## Fe$_{2}$AuGa [P4/mmm]
revPBE results
magnetic moment: 1.28 μB per atom

## L10 NiFe [P4/mmm]
DFT-LDA results
magnetic moment: 1.52 μB per atom
experiment: Fe0.5Ni0.5 (alloy, Fm-3m): saturation moment per atom 1.69 μB (experimental value quoted from Swartzendruber et al.)

## CuHf [Pm$\bar{3}$m]
revPBE results
remark: doubtful
magnetic moment: 0.29 μB per atom

## FePdB$_{2}$ [Amm2], +2.4% biaxial strain in the (001) plane
DFT (PBEsol) results
magnetic moment: 0.35 μB per atom

## Li$_{12}$ReMoN$_{8}$ [P$\bar{4}$m2]
r2SCAN meta-GGA results
magnetic moment: 0.05 μB per atom

## LiMnO2 [P2/c], at 4 GPa
DFT (PBE) results
magnetic moment: 0.00 μB per atom

## TaTiV$_{2}$O$_{8}$ [Cm], -3% biaxial strain in the (001) plane
DFT (PBE) results
magnetic moment: 0.25 μB per atom

## Fe$_{4}$N [Pm$\bar{3}$m]
rSCAN results
magnetic moment: 2.16 μB per atom
experiment: saturation moment per atom 1.8 μB

## FePdNiPt [P4/mmm], +2.4% biaxial strain in the (001) plane, other dimensions held
r2SCAN meta-GGA results
magnetic moment: 1.21 μB per atom

## V$_{3}$As$_{2}$Se$_{3}$ [P$\bar{6}$2m], +3% shear strain between [0001] and [1-100]
DFT-LDA results
remark: not the ground state
magnetic moment: 0.38 μB per atom

## Fe3Co2Ni [Cmmm]
WC results
magnetic moment: 2.09 μB per atom

## CuFe$_{2}$Co$_{2}$Ni$_{7}$ [P$\bar{4}$m2], +3.38% shear strain between [110] and [001]
PW91 results
magnetic moment: 1.03 μB per atom

## BiRuFe$_{2}$O$_{6}$ [R3], at 2.5 GPa
r2SCAN meta-GGA results
remark: not the ground state
magnetic moment: 0.70 μB per atom

## full-Heusler MnCo$_{2}$Ge
LAK results
magnetic moment: 1.27 μB per atom
experiment: saturation moment per atom 1.272 μB (polycrystal, saturation magnetisation from M-H loops at 5 K)

## ZrTa$_{2}$VN$_{4}$ [Cmmm], at 3 GPa
DFT (PBE) results
magnetic moment: 0.03 μB per atom

## CrVS$_{4}$ [Imma], at 2 GPa
DFT (PBE) results
magnetic moment: 0.37 μB per atom

## CuZnCl4 [P-4m2], -2.25% biaxial strain in the (001) plane
PBE+D3 results
magnetic moment: 0.17 μB per atom

## PrTiO$_{3}$ [R$\bar{3}$c]
DFT (PBE) results
magnetic moment: 0.50 μB per atom
experiment: PrTiO3 (phase not stated): saturation moment per atom 0.1 μB (4.2 K, net moment of non-collinear magnetic structure, magnetization)

## TaCrN2 [P-6m2], at 6 GPa
DFT (PBEsol) results
magnetic moment: 0.15 μB per atom

## Mn$_{2}$Rh$_{2}$SbIn$_{3}$ [Pm], on the lattice of Mn2Rh2SbBi3
DFT (PBE) results
magnetic moment: 0.00 μB per atom

## thiospinel CuCr$_{4}$FeS$_{8}$
DFT (PBEsol) results
magnetic moment: 0.51 μB per atom
experiment: Fe0.5Cu0.5Cr2S4 (alloy, cation-ordered spinel, F-43m): saturation moment per atom 0.247 μB (298 K, room temperature, not low-temperature saturation, vibrating sample magnetometer)

## RuNiCo$_{2}$ [P4/mmm]
WC results
magnetic moment: 0.90 μB per atom

## TiPbCSn [P3m1], at 2 GPa
DFT (PBEsol) results
magnetic moment: 0.12 μB per atom

## LuCoMnSi2 [I-4m2]
DFT (PBEsol) results
magnetic moment: 0.23 μB per atom

## BaCoSO [Cmcm], +0.75% uniaxial strain along [010]
DFT (PBEsol) results
magnetic moment: 0.71 μB per atom

## PrMn$_{3}$C$_{2}$ [P6/mmm]
DFT (PBE) results
remark: doubtful
magnetic moment: 0.19 μB per atom

## Fe$_{9}$PtPd$_{2}$ [P4/mmm], -0.5% biaxial strain in the (001) plane
DFT (PBEsol) results
magnetic moment: 2.09 μB per atom

## Co$_{5}$Zn$_{8}$ [I$\bar{4}$3m]
DFT (PBE) results
remark: doubtful
magnetic moment: 0.42 μB per atom

## Co$_{7}$Cu [C2/m]
AM05 results
magnetic moment: 1.41 μB per atom

## Co$_{4}$Ni$_{3}$Cu [Pmmm]
DFT (PBEsol) results
magnetic moment: 1.07 μB per atom

## TiVO$_{4}$ [P2$_{1}$/m], -3% uniaxial strain along [010]
DFT (PBEsol) results
magnetic moment: 0.17 μB per atom

## MnAs [P63/mmc]
revTPSS results
magnetic moment: 1.36 μB per atom
experiment: saturation moment per atom 1.725 μB (hexagonal NiAs-type, 4.2 K)